{"compound": "Co3Si", "space_group": "P63/mmc, hexagonal", "system": "Sn_Co, 1 in 18", "method": "r²SCAN", "lattice constant a [Å]": 4.973, "lattice constant c [Å]": 3.973, "mean distance from the doped site to its 12 nearest neighbours [Å]": 2.560, "change in volume per atom [%]": 4.507}
{"compound": "ScZrPd4Ga2", "space_group": "P-6m2", "system": "Pt substituting for Pd (next to 3 Ga, 4 Pd, 3 Sc and 1 Zr), 1 in 16", "method": "r²SCAN", "lattice constant a [Å]": 4.282, "lattice constant c [Å]": 8.573, "mean distance from the doped site to its 11 nearest neighbours [Å]": 2.777, "change in volume per atom [%]": 0.065}
{"compound": "BaH2O7Cl2", "space_group": "C2/c, monoclinic", "method": "HSE", "lattice constant a [Å]": 12.71, "lattice constant b [Å]": 8.004, "lattice constant c [Å]": 8.943, "β of the conventional cell [°]": 131.8, "measured": "b = 7.832 Å (single crystal, cell given with a single-crystal neutron refinement, on the paper's own axes)"}
{"compound": "BiInSc4O", "space_group": "P21/m, monoclinic", "method": "r²SCAN", "lattice constant a [Å]": 6.080, "lattice constant b [Å]": 6.083, "lattice constant c [Å]": 8.380}
{"compound": "Y8Ge3TeSe4", "space_group": "R-3m, rhombohedral", "system": "I_Se (site 1 of 2), 1 in 8", "method": "r²SCAN", "lattice constant a [Å]": 8.362, "lattice constant c [Å]": 20.49, "mean distance from the doped site to its 6 nearest neighbours [Å]": 3.040, "change in volume per atom [%]": 1.484}
{"compound": "KNaPtTe2", "space_group": "Cmc21", "system": "Br substituting for Te (7-fold site), 1 in 12", "method": "r²SCAN", "lattice constant a [Å]": 3.994, "lattice constant b [Å]": 12.14, "lattice constant c [Å]": 12.40, "mean distance from the doped site to its 2 nearest neighbours [Å]": 2.867, "change in volume per atom [%]": -0.705}
{"compound": "BiSn3Pd4Ba2", "space_group": "P-4m2, tetragonal", "method": "GGA-PBEsol", "lattice constant a [Å]": 4.797, "lattice constant c [Å]": 10.55}
{"compound": "Ga6CuSr", "space_group": "P4/mmm, tetragonal", "method": "r²SCAN", "lattice constant a [Å]": 4.393, "lattice constant c [Å]": 7.832}
{"compound": "OsTa", "space_group": "C2/c, monoclinic", "method": "r²SCAN", "lattice constant a [Å]": 5.442, "lattice constant b [Å]": 9.211, "lattice constant c [Å]": 3.152, "density [g/cm³]": 19.13, "mean distance to the nearest neighbour [Å]": 2.700, "mean distance from Os to its 14 nearest neighbours [Å]": 2.942}
{"compound": "VNb2CN2", "space_group": "P3m1, trigonal", "method": "r²SCAN", "lattice constant a [Å]": 2.955, "lattice constant c [Å]": 16.12}
{"compound": "InAuZr", "space_group": "P63mc, hexagonal", "method": "r²SCAN", "lattice constant a [Å]": 4.592, "lattice constant c [Å]": 6.925}
{"compound": "La5Al2Sn", "space_group": "I4/mcm", "method": "r²SCAN", "lattice constant a [Å]": 8.669, "lattice constant c [Å]": 13.48}
{"compound": "Al5GaAs2Sb4", "space_group": "P3m1, trigonal", "method": "r²SCAN", "lattice constant a [Å]": 4.235, "lattice constant c [Å]": 20.94}
{"compound": "NbSi4C5", "space_group": "P3m1, trigonal", "system": "Ta_Nb, 1 in 7", "method": "r²SCAN", "lattice constant a [Å]": 3.126, "lattice constant c [Å]": 13.14, "mean distance from the doped site to its 4 nearest neighbours [Å]": 2.065, "change in volume per atom [%]": 0.003}
{"compound": "layered perovskite TiSr2O4", "system": "Gd_Ti, 1 in 5", "method": "GGA-PBEsol", "lattice constant a [Å]": 3.969, "lattice constant c [Å]": 12.46, "mean distance from the doped site to its 6 nearest neighbours [Å]": 2.140, "change in volume per atom [%]": 4.859}
{"compound": "K2Li2SSe", "space_group": "P4mm", "system": "P substituting for S, 1 in 4", "method": "HSE", "lattice constant a [Å]": 4.448, "lattice constant c [Å]": 7.090, "mean distance from the doped site to its 4 nearest neighbours [Å]": 2.623, "change in volume per atom [%]": 1.775}